Computed values

With PET-OMAD-S (machine-learned potential), we obtain for antifluorite Na2O a polycrystalline longitudinal elastic wave velocity v_l of 6.052 km s⁻¹, a transverse sound velocity v_t of the polycrystalline aggregate of 3.512 km s⁻¹ and a θ_D from elastic constants of 479.5 K.
With PBE, we obtain for Ba2TiNbO6 (P4/mmm) a density of 6.258 g/cm³, an average nearest-neighbor distance of 2.194 Å, a lattice parameter a of 4.079 Å, a cell parameter along the c axis of 8.155 Å and an average Ba-site bond length (12 nearest neighbors) of 2.885 Å.
With PBE, we obtain for galena (PbS) (+0.8% uniaxial strain along [001]) an average electron effective mass of 0.13 mₑ. In experiments on unstrained PbS (Fm-3m), the electron mass is 0.1 m_e.
With LDA, we obtain for diamond-cubic Ge (Fd-3m) a V/N of 22.3 Å³ per atom. When Ge (Fd-3m) is measured, the volume is 22.63 Å³/atom (diffraction).
Calculations on B2 AuCd with PBEsol yield an average nearest-neighbor distance of 2.878 Å, a lattice parameter a of 3.323 Å and an average Cd-site bond length (8 nearest neighbors) of 2.878 Å. As measured, it has a = 3.312 Å (β, bcc, phase stable above 100 °C).
Calculations on NbZrHfN3 (P3m1) with PBE yield a V/N of 11.5 Å³ per atom.
Calculations on ordered MoSe0.5Te1.5 (P3m1) (-1% uniaxial strain along [0001]) with rVV10 yield an energy relative to the unstrained structure of 0.405 meV/atom and a uniaxial stress (+ tensile, − compressive) of -0.530 GPa.
Calculations on CuMgOS (Pmmm) with PBE yield a V/N of 14.9 Å³ per atom.
Calculations on Cd3SSeTe (I4mm) with PET-OMat-S (machine-learned potential) yield a V/N of 24.9 Å³ per atom.
Calculations on an ultrathin sheet of GaInSeTe2 (on the lattice of InSbSeTe2) with PBE yield an average nearest-neighbor distance of 2.612 Å, a distance between the outermost atomic planes of 7.596 Å and an average Ga-site bond length (6 nearest neighbors) of 3.404 Å.
With r2SCAN, we obtain for Gd2O3 (P-4m2) a V/N of 16.3 Å³ per atom. In the lab, Gd2O3 (Ia-3) shows a volume of 15.70 Å³/atom (diffraction).
Calculations on WHfN2 (P-6m2) with PBEsol yield a V/N of 10.6 Å³ per atom.
Calculations on NiPdSi2 (Pmn2_1) (-3% uniaxial strain along [010]) with PBE yield a DOS near E_F (about ±0.2 eV) of 0.269 states/eV per atom and a uniaxial stress (+ tensile, − compressive) of -5.766 GPa.
With PBEsol, we obtain for NaSb (P4/mmm) a V/N of 25.2 Å³ per atom. Measurements on NaSb (P21/c) find a volume of 29.80 Å³/atom (diffraction).
Calculations on Cd3BN3 (P4/mmm) (-1% uniaxial strain along [100]) with WC yield a DOS near E_F (about ±0.2 eV) of 0.082 states/eV per atom, an energy relative to the unstrained structure of 0.682 meV/atom and a uniaxial stress (+ tensile, − compressive) of -1.611 GPa.
Calculations on a sheet of TiSnSe4 with rSCAN yield a work function Φ of 5.92 eV.